Pb6Zn2S3Se5 in Pm / r2SCAN meta-GGA / mean distance between the zinc site and the 6 closest atoms: 2.957 Å
Sb2Te3 (antimony telluride), nanosheet, -2% biaxial strain in its plane / DFT (PBE) / calculated VBM–CBM gap: 0.8 eV
ordered Ta0.75Nb0.25S2 in Pmm2 / PBE+D3(BJ) (remark: doubtful) / electronic density of states near the Fermi level (within about 0.4 eV): 0.624 states/eV per atom
Sn4ZnS5 in I4/mmm, on the lattice of Sn4ZnSe5 / HSE06 hybrid DFT / calculated VBM–CBM gap: 1.2 eV
NbN (niobium nitride) in Fm-3m / PET-MAD-S 1.6 (machine-learned potential) / ΔH_f: -1.1 eV atom⁻¹ [experiment: NbN (phase not stated): formation enthalpy = -59 kcal/mol, or -1.28 eV/atom (298 K)]
SrSnBr4 in P4/nmm / rVV10 / ΔH_f: -1.6 eV atom⁻¹
2H-BaMnO3 in P63/mmc, at 3 GPa / DFT (PBEsol) (remark: not the ground state) / net magnetic moment μ: 0.6 μB per atom
fluorite titanium dioxide / MS2 / cell volume per atom: 9 A^3/atom [experiment: TiO2 (P42/mnm): volume = 10.41 Å³/atom (diffraction)]
Sc2VN3 in P-3m1 / DFT-LDA / cell volume per atom: 10 A^3/atom
InP (indium phosphide) in P63mc, on the lattice of InAs / DFT (PBEsol) (remark: without LO-TO splitting) / highest Γ-point phonon frequency: 284 cm-1 [experiment: unstrained InP (zinc blende (B3), F-43m): highest zone-centre phonon = 306.9 cm⁻¹ (confocal micro-Raman)]
B2NAs in P3m1, on the lattice of B2NP / DFT (PBEsol) (remark: doubtful) / electronic density of states near the Fermi level (within about 0.2 eV): 0.077 states/eV per atom
GaSbP2 in P-4m2, at 1.5 GPa / MACE-MPA-0 (machine-learned potential) / lowest q = 0 optical phonon frequency ν_opt (minus sign if imaginary): 40.40 cm-1
HfZrGe2O8 in I-4 / DFT (PBEsol) / calculated lowest direct band-gap energy E_dir: 3.943 eV
Li2PbTiSe4 in Pmm2 / DFT (PBEsol) / cell volume per atom: 22 A^3/atom
hcp zinc in P63/mmc, at 15 GPa / r2SCAN meta-GGA / cell volume per atom: 13 A^3/atom [experiment: Zn (P63/mmc) at ambient pressure: volume = 15.21 Å³/atom (diffraction)]
VTa3Si4 in Pmm2 / PET-OMAD-S (machine-learned potential) / ΔH_f: -0.4 eV atom⁻¹